DFT results

## hexagonal NpN in P6₃mc, no. 186
DFT-PBEsol results
remark: doubtful
max. atomic spin moment ms: 2.857 μ_B
νH: 0.431
polycrystalline longitudinal elastic wave velocity vl: 3.750 km s⁻¹
experiment: NpN (Fm-3m): ordered moment = 1.4 μB (polycrystal, for Np)

## triclinic CuAs₂O₆ in P1̄, no. 2, -2.4% axial strain in the [010] direction
CAM-B3LYP results
max. atomic spin moment ms: 0.730 μ_B